Calculated properties

silver calcium titanium oxide Ag2CaTiO4 [Pnnm] by GGA-PBE → density 5.32 g/cm³, formation energy ΔE_cp relative to the most competing phases 53 meV per atom, cohesive energy per atom 5.04 eV per atom
calcium cobalt manganese oxide Ca2CoMnO6 [P21/c] by r²SCAN+U → V/N 10.3 Å³/atom
ThB2C [R-3m] by r²SCAN → modulus of rigidity 129 GPa, Young's modulus of elasticity 314 GPa
KNi4Te2Se [P4/mmm] by r²SCAN → net magnetization 0.00 Bohr magnetons per atom
Y-Cu-Ga compound YCu2Ga2 [I4/mmm] by r²SCAN → modulus of rigidity 38 GPa, Young's modulus of elasticity 101 GPa
RuPSe [P21/c] by GGA-PBEsol → formation enthalpy -0.67 eV per atom
NaV3O6(SO4)2 [R32] by r²SCAN → net magnetization 0.00 Bohr magnetons per atom
lead hafnium sulfide PbHfS3 [Pnma] by HSE → computed energy gap 2.01 eV
Lu-Rh-Pb compound LuRh3Pb2 [P-3m1] by r²SCAN → net magnetization 0.00 Bohr magnetons per atom
LaCoO3 [P-1], double counting: fixed, kelvin: 1200 by PBEsol+DMFT at 1200 K with a fixed double counting, paramagnetic → E_g (DMFT, paramagnetic) 0.0 eV, maximum persistent local moment μ_loc (one Cartesian component, paramagnetic DMFT) 2.2 μB, largest unscreened (instantaneous) local moment along one axis within DMFT 2.42 μB [lab value: LaCoO3 (R-3c): band gap = 0.3 eV (at an unstated temperature, by optical conductivity)]
MnTcI2Cl4 [C2] by r²SCAN → magnetic polarization (J = μ_0M) from r2SCAN 0.00 T
K2MnFeF6 [Immm] by r²SCAN+U → formation enthalpy -2.91 eV per atom